First-principles data

| Formula | Symmetry | Functional | Remark | Formation enthalpy [eV/atom] | expt. |
|---|---|---|---|---|---|
| ordered Mg₀.₇₅Cd₀.₂₅Te | P4̄3m, #215 | LDA | - | -0.72 | - |
| Ti3AgGa2 | P4/mmm | r²SCAN | - | -0.34 | - |
| Hg₃Pt₂Sr | P6/mmm, #191 | r²SCAN | - | -0.37 | - |
| alpha-Ta2C | P-3m1 | LDA | doubtful: it includes the strain energy of another functional's geometry | -0.63 | formation enthalpy -200.4 kJ/mol (powder, 298 K, torsion-effusion CO equilibrium pressures at 1740-1900 K) |
| LaGaAl | P63/mmc | GGA-PBEsol | - | -0.59 | - |
| ordered Mg₀.₂₅Cd₀.₅Zn₀.₂₅Se | Pm, #6 | GGA-PBEsol | - | -0.74 | - |
| MgCuGa | I4mm | SCAN+rVV10 | - | -0.14 | - |
| Ga₃AlNbZr | R3m, #160 | r²SCAN | - | -0.43 | - |
| Ti2C | P-31m | optPBE-vdW | - | -0.65 | - |
| Al₅Si | P6̄2m, #189 | MS0 | - | 0.14 | - |
| Sn₅PbS₆ | C2/m, #12 | LDA | doubtful: it includes the strain energy of another functional's geometry | -0.52 | - |
| PbHg4Se5 | I-4m2 | PET-OMAD-S+D3(BJ) (machine-learned potential) | - | -0.13 | - |
| CuGe₂Sb₃ | Imm2, #44 | HSE06 | - | 0.05 | - |
| ordered MgHf₀.₅Ti₀.₅Ag₄ | Immm, #71 | PET-OMAD-S (machine-learned potential) | - | -0.12 | - |
| AlPd₂Y | R3̄m, #166 | optB88-vdW | - | -0.95 | - |
| ordered Ga₀.₅Al₀.₅N | P3m1, #156 | r²SCAN | - | -1.18 | - |